Simulation summary

CrN2Ta (P-6m2, No. 187), at 6 gigapascals | r²SCAN | net magnetic moment μ: 0.24 μB per atom
CoFe4Ni2Pd (Amm2, No. 38), +4.5% biaxial (001) strain at constant perpendicular cell length | GGA-PBEsol | net magnetic moment μ: 1.79 μB per atom
Ba2BiPSr (P4/mmm, No. 123) | MACE-MPA-0 (machine-learned potential) | lowest zone-center optical phonon frequency (negative if imaginary): 33.66 cm^-1
gallium(II) sulfide, nanosheet, biaxially strained in plane by +3% | GGA-PBEsol | lowest zone-center optical phonon frequency (negative if imaginary): 73.90 cm^-1
Hf3NiSi4 (Pm, No. 6), (010) biaxial strain, ε = +1.5% | GGA-PBEsol | unit cell dimension a: 5.159 Å | unit-cell parameter b: 3.719 Å | cell length c: 6.807 Å | calculated density: 9.145 g/cm³ | mean nearest-neighbor separation: 2.473 Å | shortest bond length from Hf to its first coordination sphere: 2.629 Å
Cr2AgTe4 (Fd-3m), +1% biaxial strain in the (001) plane | SCAN | density of states within about 0.4 eV of the Fermi energy: 0.270 states/eV per atom | spin polarisation of the electronic states near the Fermi level: 22.82 % | highest spin moment of any atom: 3.213 μ_B
hcp Pt (P63/mmc), +4.5% biaxial strain in the (0001) plane | GGA-PBEsol | V/N: 15.6 Å3/atom [measured: unstrained Pt (Fm-3m): volume 15.08 Å³/atom (diffraction)]
HfIn3N4 (Pm-3m, No. 221) | GGA-PBEsol | lowest zone-center optical phonon frequency (negative if imaginary): 101.3 cm^-1
ordered MnSe0.5Te0.5 (P-6m2, No. 187), (11-20) biaxial strain, ε = -1% | GGA-PBE | unit cell dimension a: 3.900 Å | cell length c: 6.275 Å | calculated density: 6.296 g/cm³ | mean nearest-neighbor separation: 2.706 Å | shortest bond length from Te to its first coordination sphere: 2.809 Å | longest Te–neighbour distance in the first coordination sphere: 2.822 Å
Ge3SiSn2 (P3m1, No. 156), (0001) biaxial strain, ε = -0.75% | r²SCAN | perpendicular strain ε⊥ along the (0001) normal: 0.239 %
YAlO3 (Imma), -2% biaxial strain in the (001) plane | GGA-PBEsol | V/N: 9.8 Å3/atom [measured: unstrained YAlO3 (P63/mmc): volume 12.34 Å³/atom (diffraction)]
CsCl-type CuZr | GGA-PBEsol (remark: without LO-TO splitting) | highest optical phonon frequency at Γ: 160 cm^-1
O4TeTi (Cmmm, No. 65) | r2SCAN+rVV10 | calculated minimum direct band gap: 1.055 eV
N2O3Si3 (Cmc21, No. 36) | MACE-MPA-0 (machine-learned potential) | heat of formation: -1.81 eV per atom
epsilon-indium(III) sulfide, (11-20) biaxial strain, ε = -1.5% | HSE06@PBE | calculated energy gap: 1.55 eV [measured: unstrained In2S3 (β, I41/amd): band gap 2.0 eV]
scandium monoselenide (Fm-3m, No. 225), in the ScS lattice | LDA | bulk modulus B: 174 GPa